Calculated properties

orthorhombic LaGe5 [Immm, no. 71] / DFT (PBEsol) / E_form -0.36 eV atom⁻¹
monoclinic InSeO3F [P21/m, no. 11] / DFT (r2SCAN) / average electron effective mass 0.58 m0
Hf2AlC [C2/m] / optB88-vdW / average DOS within approximately ±0.4 eV of the Fermi level 0.310 states/eV per atom
cubic AlCoSb [F-43m, no. 216] / SevenNet-l3i5 (machine-learned potential) / volume 17.1 Å3/atom
trigonal Cd6S5Se [P31m, no. 157] / Stillinger-Weber (force field) (remark: without LO-TO splitting) / highest optical phonon frequency at Γ 378 cm^-1
cubic TiSeTe [F-43m, no. 216] / DFT (PBEsol) / VRH Poisson's ratio 0.342 / longitudinal wave speed cL in a polycrystal 3.269 km/s / speed of sound (shear waves, polycrystal) 1.603 km/s / elastic-constant Debye temperature TD 185.7 K
CsKH2 [R3m] / AM05 (remark: doubtful: it includes the strain energy of another functional's geometry) / E_form -0.12 eV atom⁻¹
orthorhombic Ba4AsBr2Cl3 [Imm2, no. 44] / DFT (PBEsol) / volume 36.7 Å3/atom
trigonal Al3CuNiCo [P3m1, no. 156], (11-20) biaxial strain, ε = +1.6% / DFT (PBEsol) / ρ(300 K) 9.5 μΩ cm
CaCd3O4 [Pm-3m] / r²SCAN+SOC / volume 13.2 Å3/atom
tetragonal In2Zn5S8 [I-4m2, no. 119] / hybrid DFT (HSE06) / computed energy band gap 2.66 eV [expt.: In2Zn5S8 (P3m1): band gap = 2.88 eV (powder, diffuse reflectance)]
trigonal Al2Ru7 [P-3m1, no. 164] / DFT (PBEsol) / magnetic moment per atom 0.17 μ_B/atom
tetragonal Zn2InY3 [P4/mmm, no. 123] / vdW-DF2 / average DOS within approximately ±0.4 eV of the Fermi level 0.856 states/eV per atom
monoclinic Bi2AgCuO4 [C2/m, no. 12] / hybrid DFT (HSE06) / volume 18.0 Å3/atom
tetragonal PdBaSiGe2 [I4mm, no. 107] / MACE-MPA-0 (machine-learned potential) / lowest optical phonon frequency at Γ (imaginary shown as negative) 92.94 cm^-1
triclinic SnCuF6 [P-1, no. 2], -4.5% axial strain along [010] at fixed cross-section / DFT (r2SCAN) / lowest optical phonon frequency at Γ (imaginary shown as negative) 119.2 cm^-1